DFT results

1. K2NbBiO6 (Fm-3m): MACE-MPA-0 (machine-learned potential) K$_0$ 122 GPa
2. trigonal CuNi$_2$AuSn$_2$ (P-3m1): PET-OMat-S (machine-learned potential) K$_0$ 119 GPa
3. orthorhombic Mn$_2$FePdNi$_{12}$ (Pmmm): PET-OMat-S (machine-learned potential) K$_0$ 179 GPa
4. tetragonal LaSc$_2$S$_4$Br (P4/mmm): DFT-r2SCAN K$_0$ 57 GPa
5. monoclinic TaVRe$_2$ (P2/m): PET-MAD-S 1.6 (machine-learned potential) K$_0$ 200 GPa
6. monoclinic Mg$_4$As$_2$BrCl (P2/m): DFT-PBE K$_0$ 47 GPa
7. trigonal NiCuAl (P3m1): SevenNet-0 (machine-learned potential) K$_0$ 128 GPa
8. cubic Sr$_2$TiPbO$_6$ (Fm-3m): DFT-PBE K$_0$ 138 GPa
9. rhombohedral Ga$_4$AlIn$_3$Sb$_8$ (R3m): DFT (LDA) K$_0$ 51 GPa
10. tetragonal Li$_6$PAs (P4/mmm): PET-OMAD-S (machine-learned potential) K$_0$ 36 GPa
11. rutile SnO$_2$ (P4$_2$/mnm): BLYP K$_0$ 134 GPa; vs expt.: bulk modulus 218 GPa (rutile, K' fixed at 7)
12. tetragonal MnFePt$_3$Ni$_3$ (P-4m2): SevenNet-l3i5 (machine-learned potential) K$_0$ 241 GPa
13. NbMo (Pm-3m): DFT-PBEsol K$_0$ 231 GPa
14. orthorhombic RuCoNiSi$_6$ (Imm2): MACE-MPA-0 (machine-learned potential) K$_0$ 170 GPa
15. tetragonal MoMnN (I-4m2): MACE-MPA-0 (machine-learned potential) K$_0$ 156 GPa
16. alpha-Sn (Fd-3m): PBE+D3(BJ) K$_0$ 40 GPa; vs expt.: bulk modulus 42.6 GPa (α (diamond cubic))
17. tetragonal BaAl$_2$ZrO$_6$ (P4/mmm): SevenNet-0 (machine-learned potential) K$_0$ 200 GPa
18. rock-salt InSe: PET-MAD-S 1.6 (machine-learned potential) K$_0$ 52 GPa; vs expt.: bulk modulus 51.2 GPa (rock-salt, high-pressure phase, equation of state extrapolated to zero pressure, powder XRD)
19. cubic CoTi (Pm-3m), on the lattice of CoFe: DFT-PBE K$_0$ 279 GPa; vs expt.: unstrained CoTi (Pm-3m): bulk modulus 154 GPa
20. orthorhombic BaZrTe$_3$ (Pnma): DFT-r2SCAN K$_0$ 35 GPa
21. monoclinic HfGeN$_2$ (C2/m): PET-OMat-S (machine-learned potential) K$_0$ 124 GPa
22. orthorhombic MgInGaO$_4$ (Imma): MACE-MPA-0 (machine-learned potential) K$_0$ 143 GPa
23. AlAuIn$_4$As$_5$P (Cm): PET-OMat-S (machine-learned potential) K$_0$ 55 GPa
24. trigonal Ga$_3$NPAs (P3m1): MACE-MPA-0 (machine-learned potential) K$_0$ 79 GPa
25. rock-salt ThC (Fm-3m): rVV10 K$_0$ 133 GPa; vs expt.: bulk modulus 147 GPa (for a composition of about ThC₀.₉₅, at 300 K, by x-ray diffraction under pressure, on a powder)
26. face-centered cubic Cu: PET-OMat-S (machine-learned potential) K$_0$ 145 GPa; vs expt.: bulk modulus 142 GPa (0 K)
27. cubic Fe$_3$Ni (Pm-3m), on the lattice of Fe3Pt: EAM (force field) K$_0$ 111 GPa
28. tetragonal Bi$_2$O$_2$BrI (P4mm): PBE+D3(BJ) K$_0$ 37 GPa
29. rhombohedral Cr$_3$TiSi$_4$ (R3): MACE-MPA-0 (machine-learned potential) K$_0$ 181 GPa
30. monoclinic CoIr$_3$Si$_4$ (Pm): PET-OMat-S (machine-learned potential) K$_0$ 206 GPa
31. tetragonal Mg$_2$SSe (P-4m2): AM05 K$_0$ 51 GPa
32. InN (F-43m): DFT-r2SCAN K$_0$ 139 GPa; vs expt.: InN (wurtzite, P63mc): bulk modulus 144 GPa (X-ray diffraction)